Measurements on NaCl (Fm-3m) find a bulk modulus of 24 GPa (300 K). Within r²SCAN+rVV10, rock-salt NaCl is found to have a bulk elastic modulus of 30 GPa.
fcc Ca was studied in AM05, where its magnetic moment per atom equals 0.00 Bohr magnetons per atom.
In experiments on RbCl (Fm-3m), the zone-centre LO phonon is 173 cm⁻¹ (NaCl structure, 80 K, inelastic neutron scattering). Within revPBE+D3, rock-salt RbCl is found to have a top Γ-point phonon frequency ν_max with the long-range dipole-dipole (LO-TO) correction of 167 cm⁻¹ and a νLO(Γ) of 167 cm⁻¹.
Experiment gives CaCO3 (R-3c) a C33 of 80.1 GPa (calcite, single crystal, 298 K), a C44 of 34.2 GPa (calcite, single crystal, 298 K) and a C66 of 46 GPa (Brillouin scattering). calcite CaCO3 [R-3c] was studied in BLYP, where its C33 equals 81.6 GPa, its C44 equals 31.2 GPa and its C66 equals 44.1 GPa.
Experimentally, As2O3 (P21/c) has a band gap of 4.0 eV (monoclinic). claudetite (As2O3) [P21/c] (on the r2SCAN+rVV10 structure) was studied in B3LYP (remark: it relaxed far from the starting structure), where its calculated energy gap equals 5.47 eV.
In experiments on Ir2Y (Fd-3m), the formation enthalpy is -178 kJ/mol (give or take 0.029, by direct-synthesis calorimetry). Within DFT (LDA), C15 Ir₂Y is found to have an E_form of -0.81 eV atom⁻¹.
Measurements on WPbO4 (I41/a) find a volume of 14.87 Å³/atom (1 K, diffraction). scheelite-type WPbO₄ [I4₁/a] was studied in r²SCAN0, where its volume equals 14.9 A^3/atom.
Measurements on MoO2 (P21/c) find a volume of 10.83 Å³/atom (diffraction). Within r²SCAN+D3, monoclinic MoO2 [P21/c] is found to have a volume of 10.9 A^3/atom.
Within rev-vdW-DF2, W₂BiErO₉ [Pnma] is found to have an E_form of -2.47 eV atom⁻¹.
Experiment gives Os2CsO6 (Fd-3m) a = 10.149 Å (β-pyrochlore). beta-pyrochlore Os₂CsO₆ was studied in HSE06+D3, where its a-axis lattice constant equals 10.088 Å.
Experiment gives InYBa2Se5 (Cmc21) a band gap of 2.31 eV (powder, diffuse reflectance). Within RPBE, InYBa₂Se₅ [Cmc2₁] is found to have a calculated energy gap of 1.32 eV.
Within BEEF-vdW, PbFeO₄B [Pnma] is found to have a Fe spin moment of 3.60 μB.
As measured, Cr2O3 (R-3c) has a bulk modulus of 238 GPa (corundum type, Birch-Murnaghan fit, K' fixed at 4). α-Cr₂O₃ was studied in PBE+U, where its bulk elastic modulus equals 205 GPa.
Within rev-vdW-DF2, ScF₃ [Pm3̄m] is found to have an aggregate shear modulus of 42.0 GPa, a Young's modulus (isotropic average) of 110 GPa, an isotropic Poisson ratio ν of 0.303, a C11 of 243 GPa, a C12 of 17.8 GPa and a C13 of 17.8 GPa.
Measurements on Co2SiO4 (Pnma) find a = 10.296, b = 5.998, c = 4.781 Å (diffraction, on the paper's own axes). Within DFT-r2SCAN, Co2SiO4 [Pnma] is found to have an a-axis lattice constant of 10.219 Å, a lattice constant b of 5.979 Å and a unit-cell parameter c of 4.784 Å.
Within DFT-r2SCAN, Ag₂KSbS₃ [P1̄] is found to have an a-axis lattice constant of 6.792 Å, a lattice constant b of 9.429 Å, a unit-cell parameter c of 10.981 Å, a unit-cell parameter α of 91.10 degrees, a β of 92.99 degrees and a lattice angle γ of 90.33 degrees.